MgCdZnTe$_3$ in P3m1 by HSE06 → theoretical maximum gap around the Fermi energy 1.929 eV, theoretical gap between the highest occupied and lowest unoccupied levels 1.929 eV
β-indium(II) selenide, free-standing 2D crystal, 1 layer by HSE06+D3(BJ)-ATM → E$_{vac}$ − E$_{CBM}$ 4.06 eV; vs expt.: InSe (layered, R3m): electron affinity 4.45 eV (few layers)